Au2Cu2SnSb in I4mm by r²SCAN -> cell volume per atom 18.4 Å3/atom
NiAs-type TiSe, +2% equibiaxial strain in (11-20) by HISS -> cell volume per atom 16.9 Å3/atom; vs experiment: unstrained TiSe (P63/mmc): volume = 17.06 Å³/atom (diffraction)
ZrPtNi4 in F-43m, at 2.5 GPa by DFT-LDA -> cell volume per atom 12.1 Å3/atom
Cs2NaCdF6 in Fm-3m, +3.6% equibiaxial strain in (001) by MS1 -> cell volume per atom 19.3 Å3/atom
Li2SnO3 in Cmmm, under uniaxial strain of +1.2% in the [100] direction by DFT-LDA -> cell volume per atom 10.4 Å3/atom
Mg2STe in I-42d, at a pressure of 2 GPa by r²SCAN -> cell volume per atom 26.5 Å3/atom
Ba2IrPtO6 in Fm-3m by PET-OMat-S (machine-learned potential) (remark: not the ground state) -> cell volume per atom 14.0 Å3/atom
In3AlAs2Sb2 in P3m1, under uniaxial strain of +2% in the [0001] direction by GAM -> cell volume per atom 33.3 Å3/atom
Au3SF2 in Immm by r²SCAN -> cell volume per atom 17.0 Å3/atom
B2 TiRu in Pm-3m by DFT-LDA -> cell volume per atom 13.8 Å3/atom; vs experiment: volume = 14.42 Å³/atom (diffraction)
Na2MgBrClI2 in Immm by GGA-PBEsol -> cell volume per atom 30.0 Å3/atom
ZnGaAlS2O2 in C2, +2% equibiaxial strain in (001) by r²SCAN -> cell volume per atom 16.9 Å3/atom
SnGe7Pb4 in P3m1 by HSE -> cell volume per atom 29.6 Å3/atom
YPdP in P63/mmc, +2% equibiaxial strain in (0001) by DFT-LDA -> cell volume per atom 18.2 Å3/atom
SrCaSn2O6 in Imm2 by MACE-MPA-0 (machine-learned potential) -> cell volume per atom 13.4 Å3/atom
NbWTiC3 in Amm2 by HSE -> cell volume per atom 10.8 Å3/atom